Q: What does PBE+D3(BJ) give for InSbSTe2 (R3m)?
A: The V/N is 27.8 A^3/atom.

Task: estimate the PET-OMat-S+D3(BJ) (machine-learned potential) result for Sc3GaN4 (R-3m) (+2.25% uniaxial strain along [11-20]).
Answer: V/N 10.9 A^3/atom

Task: estimate the vdW-DF2 result for BiGaO3 (P6_3/mmc).
Answer: V/N 15.1 A^3/atom

Task: estimate the GGA-PBEsol result for MoRu (P-3m1).
Answer: V/N 14.4 A^3/atom

Task: estimate the GGA-PBEsol result for cubic SrHfO3.
Answer: V/N 13.7 A^3/atom

Task: estimate the GGA-PBEsol result for Mn2Sb (P4/nmm) (collinear AFM, moments changing sign from one (110) plane to the next).
Answer: V/N 15.4 A^3/atom
In the lab, Mn2Sb (P4/nmm) shows a volume of 18.17 Å³/atom (diffraction).

Q: What does PET-OMAD-S+D3(BJ) (machine-learned potential) give for Al2AsSb (P3m1) (uniaxial strain ε = -1% along [1-100])?
A: The V/N is 25.0 A^3/atom.

Task: estimate the GGA-PBE result for Sn5Ge3 (P-43m) (under biaxial strain of +1.2% in the (001) plane).
Answer: V/N 32.4 A^3/atom

Task: estimate the DFT-LDA result for Zn4Ta2O9 (P-3c1) (under biaxial strain of -1.5% in the (0001) plane).
Answer: V/N 10.4 A^3/atom

Q: What does PET-MAD-S 1.6+D3(BJ) (machine-learned potential) give for NbMo2ReS8 (Imm2) (under biaxial strain of +1.5% in the (010) plane)?
A: The V/N is 18.5 A^3/atom.

Task: estimate the GGA-PBEsol result for Na4TiP2O9 (Cmme) (uniaxial strain ε = -1% along [001]).
Answer: V/N 12.9 A^3/atom

Task: estimate the MACE-MPA-0 (machine-learned potential) result for LaMnCu (Imma) (remark: not the ground state).
Answer: V/N 18.9 A^3/atom

Task: estimate the MACE-MPA-0 (machine-learned potential) result for SnAl4 (I4/mmm).
Answer: V/N 18.7 A^3/atom

Task: estimate the DFT-LDA result for Pb2ZrHfO6 (R3m) (uniaxial strain ε = +0.8% along [0001]).
Answer: V/N 14.0 A^3/atom

Q: What does r²SCAN give for rock-salt NaCl (pressure: 4 GPa)?
A: The V/N is 19.5 A^3/atom.
Measurements on NaCl (Fm-3m) at ambient pressure find a volume of 21.99 Å³/atom (293 K, diffraction).

Task: estimate the PET-OMat-S (machine-learned potential) result for CoRh2O4 (Fd-3m) (under biaxial strain of -2.25% in the (001) plane).
Answer: V/N 11.1 A^3/atom

Q: What does GGA-PBE give for GeSiO4 (Cmmm) (under biaxial strain of +1.6% in the (001) plane)?
A: The V/N is 9.1 A^3/atom.

Task: estimate the GGA-PBE result for MnFe2CoNi2 (P2/m) (+0.8% uniaxial strain along [010]).
Answer: V/N 11.7 A^3/atom

Task: estimate the r2SCAN+D3(BJ) result for W4S5Se3 (Cm) (Cm configuration, 40% heteroatomic pairs).
Answer: V/N 18.9 A^3/atom

Q: What does PBEsol+D3 give for Cd4STe3 (Pmm2)?
A: The V/N is 30.8 A^3/atom.

Task: estimate the DFT-LDA result for rock-salt AgCl (Fm-3m).
Answer: V/N 19.4 A^3/atom
Experimentally, AgCl (Fm-3m) has a volume of 21.33 Å³/atom (diffraction).

Task: estimate the r²SCAN result for 211 MAX phase Nb2AlC.
Answer: V/N 14.5 A^3/atom

Task: estimate the MACE-MPA-0 (machine-learned potential) result for GdSc3O6 (Cm).
Answer: V/N 14.3 A^3/atom

Task: estimate the MEAM (force field) result for B1 AlN.
Answer: V/N 8.6 A^3/atom
Experiment gives AlN (P63mc) a volume of 10.43 Å³/atom (diffraction).